Calculated properties

With DFT (PBE), we obtain for B1 MgO a volume of 9.8 Å³/atom. Experimentally, it has a volume of 9.33 Å³/atom (298 K, diffraction). With MACE-MPA-0 (machine-learned potential), we obtain for TiSiC₂ in P3m1 a volume of 11.7 Å³/atom. Calculations on 3R-WS₂ in R3m with optB88-vdW yield a volume of 18.4 Å³/atom. Measurements on WS2 (R3m) find a volume of 17.74 Å³/atom (diffraction). Calculations on ScGaO₃ in P6₃/mmc with MACE-MPA-0+D3(BJ) (machine-learned potential) yield a volume of 11.2 Å³/atom. With rigid-ion Morse (force field), we obtain for orthorhombic BaTiO₃ (remark: doubtful) a volume of 12.8 Å³/atom. In experiments on BaTiO3 (Amm2), the volume is 12.85 Å³/atom (diffraction). Calculations on Ni₂AlSb in P4mm (-3% biaxial strain parallel to (100)) with DFT (PBE) yield a volume of 14.8 Å³/atom. With DFT (PBEsol), we obtain for SnSi₄C₅ in R3m (+3.6% biaxial strain parallel to (112̄0)) a volume of 12.1 Å³/atom. With Tersoff (force field), we obtain for Ge₅Si₉ in C2 (+1.6% biaxial strain parallel to (001)) a volume of 21.3 Å³/atom. With r2SCAN meta-GGA, we obtain for PtCo₃GeSi₃ in Pm (-1.2% biaxial strain parallel to (001)) a volume of 12.5 Å³/atom. With DFT (PBEsol), we obtain for SnSi₃CGe₃ in Cm (-1.5% biaxial strain parallel to (010)) a volume of 19.1 Å³/atom. Calculations on H₂O in P4₂nm (uniaxially strained by +2.4% along [001]) with rev-vdW-DF2 yield a volume of 6.2 Å³/atom. When unstrained H2O (R-3) is measured, the volume is 8.32 Å³/atom (diffraction). With rigid-ion Morse (force field), we obtain for ZnNi₃O₄ in R3̄m (-2% biaxial strain parallel to (0001)) a volume of 8.9 Å³/atom.